1. CuFeSr2O4 [#12], at p = 4.5 GPa: HISS theoretical band-gap energy 3.05 eV
2. C14H14N4O6 [#2], at p = 6 GPa: HSE06+D3(BJ) theoretical band-gap energy 3.36 eV
3. In3ZnAsTe4 [#1], P1-type order, 39% pairs of dissimilar atoms: HSE06 theoretical band-gap energy 1.34 eV
4. SnCd4S3Se2 [#139], at p = 1 GPa: r2SCAN theoretical band-gap energy 0.00 eV
5. Ti5Co4Al [P4/mmm]: LDA (remark: doubtful: it relaxed to a cell whose proportions differ from the given one's by over 8%) theoretical band-gap energy 0.00 eV
6. Zn6Fe [#225], nonmagnetic calculation: r2SCAN theoretical band-gap energy 0.00 eV
7. In2Co [#225], fixed PdIn2 cell: HSE06 theoretical band-gap energy 0.00 eV
8. VMg2O3 [#71], +2% strain applied along the [010] axis: N12-SX theoretical band-gap energy 3.28 eV
9. C2H4N2S2 [P21/c]: LDA theoretical band-gap energy 2.15 eV
10. sulvanite-type NbCu3Te4: HSE06 (remark: doubtful) theoretical band-gap energy 0.42 eV
11. Sn2ZrSe3S3 [#146]: PBEsol0 theoretical band-gap energy 1.74 eV
12. CoIrHfSc [#216], (110) in-plane biaxial strain of +1%: MS-PBEl theoretical band-gap energy 0.00 eV
13. RbCuGe2 [P42/mmc]: LC-ωPBE theoretical band-gap energy 5.01 eV
14. wurtzite GaP, at p = 2 GPa: DD-RSH-CAM theoretical band-gap energy 2.22 eV; vs measured: GaP (P63mc): band gap = 2.19 eV (nanostructure, film, 10 K, photoluminescence excitation)
15. Hf2SnGeO8 [I-4m2]: HSE06 theoretical band-gap energy 5.01 eV
16. MoW2Se3STe2 [#1], Cm-type order, 42% pairs of dissimilar atoms: LDA theoretical band-gap energy 0.84 eV
17. C26H10N4S4 [P-1]: HSE06+D3(BJ) theoretical band-gap energy 0.91 eV
18. Ru3MoNbV [#99]: LDA theoretical band-gap energy 0.00 eV
19. Tl6Zr [#225], fixed ZrIn6 cell: PBEsol theoretical band-gap energy 0.00 eV
20. Ag2SiS3 [#14]: HSE06 theoretical band-gap energy 2.57 eV
21. YPd4Cu2Si [R-3m], +1.5% biaxial strain in the (0001) plane: HSE06 theoretical band-gap energy 0.00 eV
22. InPt4Sc5 [#123]: MS-B86bl theoretical band-gap energy 0.00 eV
23. C4H4N8 [P21/c], at 6 GPa: HISS theoretical band-gap energy 3.44 eV
24. NpO2F2 [R-3m], +2% uniaxial strain along [11-20]: HISS theoretical band-gap energy 5.40 eV